We ran hybrid DFT (HSE06) on zincblende magnesium telluride (uniaxial strain ∥ [111]: -4.5%) and found that its atomic volume is 33.0 Å^3/atom. As measured, unstrained MgTe (P63mc) has a volume of 32.42 Å³/atom (diffraction). We ran DFT (PBEsol) on Fe₆NO in R3̄ and found that its atomic volume is 9.8 Å^3/atom. We ran SevenNet-l3i5 (machine-learned potential) on ordered MgGa₀.₅Al₁.₅O₄ in R3m ((101̄0) biaxial strain, ε = +1.2%) and found that its atomic volume is 10.1 Å^3/atom. We ran SevenNet-0 (machine-learned potential) on Ta₂CuCS₂ in P3m1 and found that its atomic volume is 14.7 Å^3/atom. We ran Stillinger-Weber (force field) on ordered CdSe₀.₈Te₀.₂ in R3m and found that its atomic volume is 28.9 Å^3/atom. We ran DFT (PBEsol) on Mg₂FePN₄ in Fmm2 and found that its atomic volume is 11.0 Å^3/atom. We ran PET-OMat-S (machine-learned potential) on ordered PbS₀.₇₅Te₀.₂₅ in C2/c and found that its atomic volume is 29.1 Å^3/atom. We ran DFT (PBEsol) on W₂NiAl₃ in R3̄m and found that its atomic volume is 13.6 Å^3/atom. When CrVO4-type indium orthovanadate (at a pressure of 15 GPa) is calculated with DFT (PBEsol), the atomic volume is 10.7 Å^3/atom. Experimentally, InVO4 (Cmcm) at ambient pressure has a volume of 13.53 Å³/atom (diffraction). When Zr2TiS4Se2 in P3m1 is calculated with DFT-LDA, the atomic volume is 20.4 Å^3/atom. We ran PET-OMat-S (machine-learned potential) on Ta₃V₂CN₄ in P3m1 and found that its atomic volume is 10.2 Å^3/atom. We ran DFT (r2SCAN) on HfZrTaO₆ in I4mm and found that its atomic volume is 10.6 Å^3/atom.